{"compound": "MoRuSi", "space_group": "#216", "system": "at the lattice parameters of MoCoSi", "method": "optB88-vdW", "DOS within ~0.2 eV of EF [states/eV per atom]": 0.154, "⟨vF⟩ [10⁵ m/s]": 4.307}
{"compound": "WMoN2", "space_group": "#164", "system": "(11-20) in-plane biaxial strain of +1%", "method": "SevenNet-0 (machine-learned potential)", "E_strain [meV/atom]": 3.977, "mean in-plane stress (negative in compression) [GPa]": 6.185}
{"compound": "InScN2", "space_group": "#156", "system": "+1% axial strain in the [1-100] direction", "method": "GGA-PBEsol", "static εr": 13.2}
{"compound": "NbTiSe3Te", "space_group": "#156", "method": "rev-vdW-DF2", "cell volume per atom [Å3/atom]": 22.6}
{"compound": "LaTeCl", "space_group": "P4/nmm", "system": "-3.6% uniaxial strain along [110], other dimensions held", "method": "SCAN", "conduction-band effective mass [m_0]": 0.41}
{"compound": "Sn2Si3CGe4", "space_group": "#44", "system": "(001)-plane biaxial strain: +2%, cell clamped out of plane", "method": "GGA-PBEsol", "DOS within ~0.2 eV of EF [states/eV per atom]": 0.112, "E_strain [meV/atom]": 8.982, "mean in-plane stress (negative in compression) [GPa]": 3.330}
{"compound": "In3PAs2", "space_group": "#156", "method": "LDA", "remark": "doubtful: the k-mesh, or the interpolation on it, may be too coarse", "Hill-averaged shear modulus GH [GPa]": 25.50, "Hill-averaged Young's modulus [GPa]": 67.40, "C11 [GPa]": 100.7, "C12 [GPa]": 50.76, "Poisson's ratio (Hill)": 0.321, "theoretical Vickers hardness (Hv, empirical model) [GPa]": 3.851}
{"compound": "TaW2Mo3", "space_group": "Pm", "system": "-0.75% uniaxial strain along [100]", "method": "GGA-PBE", "theoretical Eg [eV]": 0.00}
{"compound": "HfZrSiO6", "space_group": "#156", "method": "GGA-PBEsol", "conduction-band effective mass [m_0]": 1.44}
{"compound": "CdTi2SnO6", "space_group": "#146", "method": "GGA-PBEsol", "unit cell dimension a [angstrom]": 5.270, "unit cell dimension c [angstrom]": 15.40, "density [g/cm^3]": 5.689, "avg. NN distance rNN [angstrom]": 1.966, "shortest Ti nearest-neighbour distance [angstrom]": 1.889, "longest center-to-vertex distance in the Ti coordination polyhedron [angstrom]": 2.084}
{"compound": "WNbS3Se", "system": "sheet", "method": "rev-vdW-DF2", "remark": "doubtful", "work function [eV]": 6.00}
{"compound": "Pb2HfSnO6", "space_group": "#225", "method": "PBE0@PBE", "theoretical Eg [eV]": 4.68}
{"compound": "Zr2Ti2CN3", "space_group": "#166", "system": "(0001) in-plane biaxial strain of -0.75%", "method": "GGA-PBEsol", "cell volume per atom [Å3/atom]": 10.6}
{"compound": "ZrSiGe2", "space_group": "P3m1", "method": "WC", "theoretical Eg [eV]": 0.00}
{"compound": "HfTiSi4", "space_group": "Amm2", "system": "+2% uniaxial strain along [001], other dimensions held", "method": "GGA-PBEsol", "DOS within ~0.2 eV of EF [states/eV per atom]": 0.229, "E_strain [meV/atom]": 3.519, "uniaxial tensile stress (negative in compression) [GPa]": 3.691}
{"compound": "ZrNbSiGe", "space_group": "Pmm2", "method": "LDA", "DOS within ~0.2 eV of EF [states/eV per atom]": 0.487}
{"compound": "rock-salt AgCl", "system": "(111) in-plane biaxial strain of +1.6%", "method": "MACE-MPA-0 (machine-learned potential)", "lowest optical-branch frequency at the BZ center (negative for an imaginary mode) [1/cm]": 78.00}
{"compound": "Ta2Pt2S5Se3", "space_group": "#6", "method": "PBE+D3(BJ)", "DOS within ~0.4 eV of EF [states/eV per atom]": 0.241}
{"compound": "ZrSi3Ge4", "space_group": "Cm", "method": "PET-MAD-S 1.6 (machine-learned potential)", "Hill-averaged shear modulus GH [GPa]": 49.04, "Hill-averaged Young's modulus [GPa]": 122.0, "Poisson's ratio (Hill)": 0.244, "longitudinal sound velocity vl (polycrystalline) [km s⁻¹]": 5.306, "transverse elastic wave velocity in the polycrystal [km s⁻¹]": 3.087, "elastic-constant Debye temperature TD [K]": 383.5}
{"compound": "Ga2InBN4", "space_group": "P-6m2", "method": "rev-vdW-DF2", "E_form [eV per atom]": 0.47}
{"compound": "Cu2InGaO4", "space_group": "#164", "method": "GGA-PBE", "C33 [GPa]": 368.8, "C44 [GPa]": 23.70, "Poisson's ratio (Hill)": 0.355, "longitudinal sound velocity vl (polycrystalline) [km s⁻¹]": 5.526, "transverse elastic wave velocity in the polycrystal [km s⁻¹]": 2.618, "elastic-constant Debye temperature TD [K]": 374.8}
{"compound": "Cd2BeS2Se", "space_group": "P3m1", "method": "GGA-PBE", "B0 [GPa]": 55}
{"compound": "antifluorite Li2Te", "system": "+2.25% axial strain in the [001] direction", "method": "rSCAN", "E_strain [meV/atom]": 1.433, "uniaxial tensile stress (negative in compression) [GPa]": 0.918}
{"compound": "Zr2CN", "space_group": "#123", "method": "GGA-PBEsol", "E_form [eV per atom]": -1.50}
{"compound": "Fe2CoNiB4", "space_group": "#6", "system": "(010)-plane biaxial strain: +3%, cell clamped out of plane", "method": "GGA-PBEsol", "magnetic moment [Bohr magnetons per atom]": 0.16}
{"compound": "Cr2MoO9", "space_group": "#123", "method": "revPBE", "theoretical Eg [eV]": 0.00}
{"compound": "ZrTiO4", "space_group": "#65", "system": "(100)-plane biaxial strain: +1.6%, cell clamped out of plane", "method": "rigid-ion Morse (force field)", "remark": "without LO-TO splitting", "maximum zone-center phonon frequency (no LO-TO splitting) [1/cm]": 864, "lab value": "unstrained ZrTiO4 (alloy, Pbcn): highest zone-centre phonon 799 cm⁻¹ (Raman spectroscopy)"}
{"compound": "K3CrF7", "space_group": "#127", "system": "ferromagnetic (100) sheets with alternating magnetization", "method": "GGA-PBE", "magnetic moment [Bohr magnetons per atom]": 0.00}
{"compound": "orthorhombic BaBr2", "system": "under 8 GPa", "method": "GLLB-SC", "theoretical direct band gap [eV]": 6.528}
{"compound": "rock-salt YAs", "space_group": "Fm-3m", "method": "PET-OMat-S (machine-learned potential)", "cell volume per atom [Å3/atom]": 24.8, "lab value": "volume 24.21 Å³/atom (diffraction)"}
{"compound": "Sn2HfTiO6", "space_group": "#38", "system": "at the lattice parameters of Pb2HfTiO6", "method": "GGA-PBEsol", "avg. NN distance rNN [angstrom]": 1.973, "average distance from the Sn site to its 5 nearest neighbors [angstrom]": 2.461}
{"compound": "SiGeO4", "space_group": "I41md", "system": "+1% uniaxial strain along [001]", "method": "PBEsol+D3(BJ)", "cell volume per atom [Å3/atom]": 8.6}